With r2SCAN, we obtain for Mo₃Ga₃GeSi₂ (C2) an atomic volume of 14.5 A^3/atom.
With r2SCAN, we obtain for Au3Zn (Pmmn) an atomic volume of 16.6 A^3/atom. When Au3Zn (Cmce) is measured, the volume is 16.26 Å³/atom (diffraction).
With PBE, we obtain for intermetallic Pt₄CuAl₃ (Cmmm) an atomic volume of 14.4 A^3/atom.
Calculations on KMgBe3F9 (R3) with r2SCAN yield an atomic volume of 14.1 A^3/atom.
Calculations on intermetallic Th₂IrGa₃ (Pmma) (spin polarisation off) with PBE yield an atomic volume of 21.9 A^3/atom.
With r2SCAN, we obtain for Fe2Co2Rh (R-3m) an atomic volume of 12.1 A^3/atom.
With optB86b-vdW, we obtain for HgSnF8 (C2/m) an atomic volume of 17.0 A^3/atom.
With r2SCAN, we obtain for the zinc chloride ZnCl₂ (Pbcn) an atomic volume of 20.2 A^3/atom. As measured, ZnCl2 (P21/c) has a volume of 25.10 Å³/atom (diffraction).
Calculations on NaAuCl2 (I4/mcm) with r2SCAN yield an atomic volume of 24.8 A^3/atom.
Calculations on the cesium tin bromide CsSnBr₃ (P2₁2₁2₁) (spin polarisation off) with HSEsol yield an atomic volume of 38.7 A^3/atom.
With PBE, we obtain for the copper chromium oxide Cu₂CrO₄ (I4₁/amd) an atomic volume of 13.8 A^3/atom.
With r2SCAN, we obtain for intermetallic Rb₄Sn (Im-3m) an atomic volume of 70.2 A^3/atom.
With r2SCAN, we obtain for rhombohedral CsGeCl₃ an atomic volume of 32.6 A^3/atom.
With r²SCAN+U+rVV10, we obtain for the rubidium nickel chromium fluoride RbNiCrF₆ (Imma) an atomic volume of 14.6 A^3/atom.
Calculations on UNbO4(OH)2 (Pc) with r²SCAN+rVV10 yield an atomic volume of 12.0 A^3/atom.
Calculations on the thorium silver silicide ThAgSi (P6₃/mmc) with r2SCAN yield an atomic volume of 22.4 A^3/atom.
Calculations on the iron tungsten oxide FeW₂O₆ (P4₂/mnm) with r2SCAN yield an atomic volume of 10.9 A^3/atom.
Calculations on the barium platinum fluoride BaPtF₆ (R-3) with HSEsol yield an atomic volume of 14.0 A^3/atom.
With HSEsol, we obtain for CuSe₂Br (P2₁/c) an atomic volume of 25.2 A^3/atom.
Calculations on TmAu (Cmcm) with PBEsol yield an atomic volume of 22.0 A^3/atom. As measured, TmAu (Pm-3m) has a volume of 21.80 Å³/atom (diffraction).
With r²SCAN+D3, we obtain for the copper chloride Cu₃Cl₄ (P-43m) an atomic volume of 20.3 A^3/atom.
With r²SCAN+rVV10, we obtain for rocksalt SrPo an atomic volume of 39.5 A^3/atom. As measured, it has a volume of 39.23 Å³/atom (diffraction).
With r2SCAN, we obtain for K3Nb3V2O14 (P-3m1) an atomic volume of 15.4 A^3/atom.
Calculations on LiCuVO4 (Imma) with r2SCAN yield an atomic volume of 10.1 A^3/atom. Measurements on it find a volume of 10.26 Å³/atom (diffraction).
Calculations on the lithium manganese phosphide LiMnP (P4/nmm) with r²SCAN+rVV10 yield an atomic volume of 13.9 A^3/atom.
With r²SCAN+U, we obtain for the lithium uranium osmium oxide LiUOsO₆ (P-31c) an atomic volume of 11.4 A^3/atom.
With r²SCAN+rVV10, we obtain for La₃CI₂ (C2/m) an atomic volume of 29.6 A^3/atom.
Calculations on SrAuP (P63/mmc) with r²SCAN+rVV10 yield an atomic volume of 22.8 A^3/atom.
Calculations on the gadolinium copper germanide GdCuGe (P6₃/mmc) with r2SCAN yield an atomic volume of 19.6 A^3/atom.
With PBE, we obtain for NaFeF3 (Cmcm) an atomic volume of 12.3 A^3/atom. As measured, it has a volume of 11.95 Å³/atom (300 K, diffraction).
Calculations on Li2Mg4GeAs2 (P3m1) with r2SCAN yield an atomic volume of 20.3 A^3/atom.
With PBE, we obtain for the thulium iridium platinum boride TmIrPt₂B (P4mm) an atomic volume of 15.6 A^3/atom.